Calculated properties

Formula & Symmetry & System & Functional & Result & observed \\
\hline
scheelite-type CaMoO4 & I41/a & at 8 GPa & HSE06 & atomic volume 12 Å^3/atom & CaMoO4 (I41/a) at ambient pressure: volume 12.98 Å³/atom (diffraction) \\
Cu$_8$AgAu & P2/m & - & PBEsol & atomic volume 13 Å^3/atom & - \\
Ga$_4$PAsSb$_2$ & I$\bar{4}$2m & - & r²SCAN & directional harmonic mean hole mass ⟨1/m$_h$*⟩⁻¹ 0.102 m_e & - \\
Ga7AlS8 & P3m1 & +1% biaxial strain in the (0001) plane & HSE06+D3 & conduction-band effective mass 0.66 m_e & - \\